{"formula": "magnesium niobium oxide MgNb₂O₆", "sg": "P4₂/mnm", "case": "under biaxial strain of -1.5% in the (001) plane", "xc": "MACE-MPA-0 (machine-learned potential)", "volume per atom [Å³/atom]": 11.7, "expt.": "unstrained MgNb2O6 (Pbcn): volume 11.31 Å³/atom (diffraction)"}
{"formula": "trigonal Te", "xc": "PBEsol", "volume per atom [Å³/atom]": 32.5, "expt.": "volume 33.77 Å³/atom (diffraction)"}
{"formula": "Sn₂GeTe₃", "sg": "P3̄m1", "case": "under biaxial strain of +1% in the (0001) plane", "xc": "PBEsol", "volume per atom [Å³/atom]": 29.5}
{"formula": "ruthenium lead silicide Ru₄Pb₃Si", "sg": "R3", "xc": "LAK", "volume per atom [Å³/atom]": 18.6}
{"formula": "AgY2Ge2", "sg": "P4/mbm", "xc": "PBEsol", "volume per atom [Å³/atom]": 21.4}
{"formula": "LaScGa2O6", "sg": "I-42m", "xc": "SevenNet-l3i5 (machine-learned potential)", "volume per atom [Å³/atom]": 11.3}
{"formula": "InPS₄", "sg": "I4̄", "xc": "r2SCAN", "volume per atom [Å³/atom]": 25.0, "expt.": "volume 23.87 Å³/atom (diffraction)"}
{"formula": "t-HfO₂", "case": "under an applied pressure of 5 GPa", "xc": "PBE", "volume per atom [Å³/atom]": 10.9, "expt.": "HfO2 (P21/c) at ambient pressure: volume 11.53 Å³/atom (diffraction)"}
{"formula": "Ni-Cu-In compound Ni₅Cu₃In₄", "sg": "P3m1", "case": "under uniaxial strain of -1% in the [0001] direction", "xc": "PBEsol", "volume per atom [Å³/atom]": 13.6}
{"formula": "zirconium tantalum carbide ZrTa₇C₈", "sg": "I4/mmm", "xc": "MACE-MPA-0 (machine-learned potential)", "volume per atom [Å³/atom]": 11.4}
{"formula": "SiC", "sg": "P6₃/mmc", "xc": "non-SCC DFTB (tight binding)", "volume per atom [Å³/atom]": 11.5, "expt.": "SiC (24-layer polytype, R3m): volume 10.37 Å³/atom (diffraction)"}
{"formula": "hafnium tantalum nitride HfTaN₂", "sg": "P4/mmm", "xc": "r2SCAN", "volume per atom [Å³/atom]": 11.1}
{"formula": "ordered Ba₀.₅Sr₀.₅TiO₃", "sg": "P4/mmm", "case": "under uniaxial strain of -1.5% in the [001] direction", "xc": "PBE", "volume per atom [Å³/atom]": 12.6}
{"formula": "bismuth aluminum selenide BiAlSe₃", "sg": "R3c", "xc": "PBEsol", "volume per atom [Å³/atom]": 24.5}
{"formula": "Cu-Co-Ni compound CuCo₄Ni₃", "sg": "P4̄m2", "xc": "PBE", "volume per atom [Å³/atom]": 11.0}
{"formula": "SiTi", "sg": "Fm3̄m", "case": "under biaxial strain of -1.5% in the (001) plane", "xc": "PBE", "volume per atom [Å³/atom]": 16.1}
{"formula": "barium cadmium tantalum oxide Ba₃CdTa₂O₉", "sg": "P3̄m1", "xc": "SevenNet-0 (machine-learned potential)", "volume per atom [Å³/atom]": 15.1}
{"formula": "Au-Ag-Pd compound Au₂Ag₃Pd₃", "sg": "P4mm", "xc": "LDA", "volume per atom [Å³/atom]": 15.4}
{"formula": "cubic diamond (C)", "case": "under biaxial strain of -1% in the (001) plane", "xc": "GFN1-xTB (tight binding)", "volume per atom [Å³/atom]": 5.5, "expt.": "unstrained C (Fd-3m): volume 5.67 Å³/atom (323 K, diffraction)"}
{"formula": "potassium copper oxide KCuO", "sg": "I4/mmm", "xc": "r2SCAN", "volume per atom [Å³/atom]": 19.6, "expt.": "volume 19.82 Å³/atom (diffraction)"}
{"formula": "NbTa₃CN₃", "sg": "Cm", "case": "under an applied pressure of 3 GPa", "xc": "PET-OMAD-S (machine-learned potential)", "volume per atom [Å³/atom]": 13.0}
{"formula": "LaSb₂As₃", "sg": "P6̄m2", "case": "under biaxial strain of +0.75% in the (101̄0) plane", "xc": "PET-OMAD-S (machine-learned potential)", "volume per atom [Å³/atom]": 26.0}
{"formula": "bismuth cobalt aluminum oxide Bi₂CoAlO₆", "sg": "Pmm2", "xc": "rev-vdW-DF2", "remark": "not the ground state", "volume per atom [Å³/atom]": 12.7}
{"formula": "ordered Sn₀.₅Ge₀.₅", "sg": "F4̄3m", "case": "under an applied pressure of 4 GPa", "xc": "MACE-MPA-0 (machine-learned potential)", "volume per atom [Å³/atom]": 26.9}